Q: What does PBE give for trigonal TaNbCN (P3m1)?
A: The volume is 11.0 A^3/atom.

Q: What does LDA give for WMo2VS8 (Imm2) (-1.2% biaxial strain in the (010) plane)?
A: The volume is 16.3 A^3/atom.

Q: What does PET-MAD-S 1.6 (machine-learned potential) give for KBiNb2O6 (P4/mmm)?
A: The volume is 13.0 A^3/atom.

Q: What does LDA give for tetragonal SnSi2 (I-4m2) ((110) plane strained biaxially by -0.8%)?
A: The volume is 23.7 A^3/atom.

Q: What does PBE+U give for hexagonal Ba3MnV2O9 (P63/mmc)?
A: The volume is 13.8 A^3/atom.

Task: estimate the PET-OMat-S (machine-learned potential) result for tetragonal In2PAs (P-4m2).
Answer: volume 28.0 A^3/atom

Task: estimate the MACE-MPA-0 (machine-learned potential) result for cubic AlCo2 (Fd-3m).
Answer: volume 12.0 A^3/atom

Task: estimate the PBEsol result for 15R-silicon carbide (R3m) ((0001) plane strained biaxially by +0.5%).
Answer: volume 10.4 A^3/atom
In the lab, unstrained SiC (P3m1) shows a volume of 10.34 Å³/atom (diffraction).

Task: estimate the PBE result for rhombohedral calcium cyanamide (R-3m) ([11-20] axis strained uniaxially by +2.4%).
Answer: volume 15.1 A^3/atom
Measurements on unstrained CaCN2 (R-3m) find a volume of 14.54 Å³/atom (diffraction).

Q: What does PBE give for tetragonal HfZr2MoO8 (P-4m2)?
A: The volume is 11.0 A^3/atom.

Q: What does PBE give for 2H-ScCuO2 (P63/mmc) ((0001) plane strained biaxially by +0.8%)?
A: The volume is 13.3 A^3/atom.
Experimentally, unstrained ScCuO2 (P63/mmc) has a volume of 12.79 Å³/atom (250 K, diffraction).

Task: estimate the LAK result for cubic perovskite potassium niobate.
Answer: volume 13.0 A^3/atom
In the lab, KNbO3 (P4mm) shows a volume of 12.98 Å³/atom (diffraction).